Computed values

monoclinic CaCdVO3Te [#4] | DFT (r2SCAN) | theoretical bandgap energy 1.34 eV
MoGa2Si [C2/c] | DFT (r2SCAN) | theoretical bandgap energy 0.00 eV
GdRuO4 [Pca21] | hybrid DFT (HSE06) | theoretical bandgap energy 2.62 eV
monoclinic Ca2Bi2O2Se3 [#12] | DFT (r2SCAN) | theoretical bandgap energy 1.06 eV
monoclinic Pb7C2 [#11] | DFT (r2SCAN) | theoretical bandgap energy 0.00 eV
tetragonal Ta5Te [#123], no spin | DFT (r2SCAN) | theoretical bandgap energy 0.00 eV
cubic La2CdIn [#225] | DFT (r2SCAN) | theoretical bandgap energy 0.00 eV
cubic Co18Ni8Sn [#229] | DFT (r2SCAN) | theoretical bandgap energy 0.00 eV
monoclinic AlPO4 (aluminum phosphate) [#4] | GW (G0W0@r2SCAN) | theoretical bandgap energy 9.57 eV [expt.: AlPO4 (phase not stated): optical gap 8.1 eV]
orthorhombic GaN (gallium nitride) [#62], no spin | DFT (r2SCAN) | theoretical bandgap energy 2.14 eV [expt.: GaN (P63mc): band gap 3.4 eV (bulk)]
triclinic MnRhO2(SeO3) [#2] | r2SCAN+U+rVV10 | theoretical bandgap energy 0.00 eV
Sc4ZrN2 [P21/m] | DFT (r2SCAN) | theoretical bandgap energy 0.00 eV
tetragonal GaRhWO6 [#102] | r2SCANh | theoretical bandgap energy 1.77 eV
Cs3(CN)2Cl [P-3m1] | hybrid DFT (HSE06) | theoretical bandgap energy 6.22 eV
monoclinic LaFeSnO5 [#15] | r2SCAN+U+rVV10 | theoretical bandgap energy 3.02 eV
monoclinic Ni3GaAl [#12] | hybrid DFT (HSE06) | theoretical bandgap energy 0.00 eV
hexagonal ScNiP [#187] | DFT (r2SCAN) | theoretical bandgap energy 0.00 eV
GdBrCl [P63mc] | hybrid DFT (HSE06) | theoretical bandgap energy 1.45 eV
orthorhombic VNi3P3 [#63] | r2SCAN+rVV10 | theoretical bandgap energy 0.00 eV
tetragonal SrCuScF6 [#99] | DFT (r2SCAN) | theoretical bandgap energy 0.00 eV
monoclinic Na2Sn2Se3 [#15] | hybrid DFT (HSE06) | theoretical bandgap energy 1.82 eV
rhombohedral AgBiTeSe [#160] | r2SCAN+rVV10 | theoretical bandgap energy 0.37 eV
VTeF2 [I41/amd] | r2SCAN+U | theoretical bandgap energy 0.00 eV
monoclinic BiRh3S6 [#12] | r2SCAN+rVV10 | theoretical bandgap energy 0.00 eV
orthorhombic Ni4BiAs3 [#63] | DFT (r2SCAN) | theoretical bandgap energy 0.00 eV
BaSnSb2S6 [Cc] | DFT (r2SCAN) | theoretical bandgap energy 1.73 eV
orthorhombic SiP [Cmc21] | hybrid DFT (HSE06) | theoretical bandgap energy 1.87 eV [expt.: band gap 1.71 eV]
monoclinic (AsF3)(BF3) [#4] | r2SCAN+rVV10 | theoretical bandgap energy 6.26 eV
tetragonal BaRuO4 [#141] | hybrid DFT (HSE06) | theoretical bandgap energy 2.32 eV
Cu2RuO5 [C2/c] | DFT (r2SCAN) | theoretical bandgap energy 0.15 eV
tetragonal Pt8ReO4(PO4)(SO4)6 [#81] | GW (G0W0@HSE06) | theoretical bandgap energy 3.19 eV
trigonal AgInSe2 (silver indium selenide) [#156] | hybrid DFT (HSE06) | theoretical bandgap energy 0.86 eV [expt.: AgInSe2 (chalcopyrite, I-42d): band gap 1.24 eV (direct)]